Simulation summary

In2AuTi (P4/mmm, no. 123), -2.4% uniaxial deformation along [001] by WC => density of states within about 0.2 eV of the Fermi level 0.536 states/eV per atom, mean Fermi velocity 4.276 10⁵ m/s
CrV2Nb3 (Cmmm, no. 65), (001) in-plane biaxial strain of +3.6%, no out-of-plane cell relaxation by PET-MAD-S 1.6 (machine-learned potential) => lowest optical phonon at the zone centre (negative if imaginary) 119.7 cm⁻¹
MoZnN2 (P63mc, no. 186), (10-10) in-plane biaxial strain of +3%, no out-of-plane cell relaxation by HSE06 (remark: doubtful) => calculated band gap 0.3 eV
SnCu4SiS6 (Cm, no. 8), (001) biaxial strain, ε = -2.4% by PBEsol (remark: without LO-TO splitting) => highest zone-center phonon frequency 532 cm⁻¹
Al4BP5 (R3m, no. 160) by PBEsol => lowest optical phonon at the zone centre (negative if imaginary) 70.18 cm⁻¹
Zn5Hg3S5Se3 (P3m1, no. 156) by r2SCAN+rVV10 => volume 23 Å³ per atom
Zn2GeSiP4 (I-4, no. 82) by PBE0 => calculated band gap 2.6 eV
Ag4NaCl5 (I4/mmm, no. 139), +1.5% [001] uniaxial strain, lateral dimensions fixed by r2SCAN (remark: without LO-TO splitting) => highest zone-center phonon frequency 191 cm⁻¹
Pd2NiTi (P4/mmm, no. 123) by optB86b-vdW => volume 14 Å³ per atom
GaTlS2 (I4/mcm, no. 140) by PBEsol (remark: without LO-TO splitting) => highest zone-center phonon frequency 379 cm⁻¹
Ge2SSe2Te (P3m1, no. 156) by rVV10 => density of states within about 0.2 eV of the Fermi level 0.449 states/eV per atom
TiPdCu (I4mm) by PBEsol => density of states within about 0.2 eV of the Fermi level 0.617 states/eV per atom, mean Fermi velocity 2.845 10⁵ m/s, shear modulus (Hill average) 51.47 GPa, Young's modulus (Hill average) 140.6 GPa, elastic constant C11 198.2 GPa, elastic constant C12 184.4 GPa
CaB2ZrS3O3 (P1, no. 1) by PBEsol => static dielectric constant 12
MoN (P63/mmc, no. 194), (10-10) biaxial strain, ε = -2.4% by PET-OMAD-S (machine-learned potential) => energy relative to the unstrained cell 22.18 meV/atom, mean in-plane stress, positive in tension -15.78 GPa
Ta2As (P-62m) by LAK => volume 17 Å³ per atom
CrB-type VB (Cmcm, no. 63), -2.4% uniaxial deformation along [010] by PET-OMAD-S (machine-learned potential) => lowest optical phonon at the zone centre (negative if imaginary) 285.2 cm⁻¹
NaSbTe2 (R3m, no. 160) by PET-MAD-S 1.6 (machine-learned potential) => bulk modulus 27 GPa
AlInBeSeS3 (P1, no. 1) by mBEEF => mean electron effective mass 0.29 electron masses
GeSi5C6 (Pmm2, no. 25) by PET-OMAD-S (machine-learned potential) => mean lattice thermal conductivity at 300 K 173.2 W/(m K), mean lattice thermal conductivity at 300 K with a single isotope of each element 218.7 W/(m K)
Sc2PtCuAl4 (Amm2) by optB86b-vdW => density of states within about 0.2 eV of the Fermi level 0.311 states/eV per atom
ZrMn2CdO6 (R3, no. 146) by HSE06 => calculated band gap 2.1 eV
ZrPd2 (Fddd) by r2SCAN => density 9.880 g/cm³, mean distance to the nearest neighbour 2.783 Å, lattice constant a 5.020 Å, lattice constant b 8.555 Å, lattice constant c 9.519 Å, mean distance from the Zr site to its 10 nearest neighbours 2.838 Å
RuLaSrBaO6 (R3, no. 146) by PBEsol (remark: not the ground state) => net magnetic moment 0.3 μB per atom
WSTe (R3m, no. 160), pressurized to 4.5 GPa by r2SCAN+D3(BJ) => lattice constant a 3.304 Å, lattice constant c 18.93 Å, density 9.559 g/cm³, mean distance to the nearest neighbour 2.505 Å, shortest distance from Te to its first shell of neighbours 2.694 Å, longest distance from Te to its first shell of neighbours 2.694 Å
F (C2/m, no. 12), pressurized to 3 GPa by HSE06+D3 (remark: without LO-TO splitting) => highest zone-center phonon frequency 1106 cm⁻¹
Au2ZrLaGe2 (P-3m1, no. 164) by SevenNet-0 (machine-learned potential) => shear modulus (Hill average) 15.93 GPa, Young's modulus (Hill average) 45.34 GPa, elastic constant C11 140.5 GPa, elastic constant C12 114.5 GPa, elastic constant C13 80.16 GPa, elastic constant C33 97.43 GPa
GaZn2SrSi (I4mm, no. 107) by OFR2 => density of states within about 0.2 eV of the Fermi level 0.246 states/eV per atom
zinc-blende HgS, +0.5% uniaxial deformation along [001] by PBEsol => volume 26 Å³ per atom [experiment: unstrained HgS (F-43m): volume 25.05 Å³/atom (diffraction)]
Bi2LaO4Br (P4/mmm, no. 123), +1.6% [100] uniaxial strain, lateral dimensions fixed by DD-r2SCANH => calculated smallest direct gap 3.330 eV
LaAu2B2C (I4/mmm) by r2SCAN => lowest optical phonon at the zone centre (negative if imaginary) 44.67 cm⁻¹
ZnCu2Mn2Hf (Imm2, no. 44) by r2SCAN => volume 13 Å³ per atom
SrBa2O3 (Immm, no. 71) by PBEsol => formation energy -2.7 eV per atom